DFT results

1. ScSbTe<sub>3</sub>, nanosheet: DFT (PBEsol) mean in-plane Young's modulus of the sheet 57.54 N/m
2. NiPt (P3m1, No. 156), (11-20) biaxial strain, ε = +0.8%: DFT (PBE) density of states within about 0.2 eV of the Fermi level 1.546 states/eV per atom, spin polarisation near the Fermi level -64.45 %, largest spin moment on one atom 0.829 μB, energy relative to the unstrained cell 1.921 meV/atom, mean in-plane stress, positive in tension 2.901 GPa [measured: unstrained Ni0.5Pt0.5 (alloy, Fm-3m): ordered moment 0.28 μB (for Ni, magnetic diffuse neutron scattering)]
3. LaAlO<sub>3</sub> (I4/mcm, No. 140): PET-MAD-S 1.6 (machine-learned potential) volume 10.8 Å³ per atom [measured: LaAlO3 (Pm-3m): volume 11.08 Å³/atom (diffraction)]
4. NaLaHf<sub>2</sub>O<sub>6</sub> (Amm2, No. 38): HSEsol calculated smallest direct gap 5.436 eV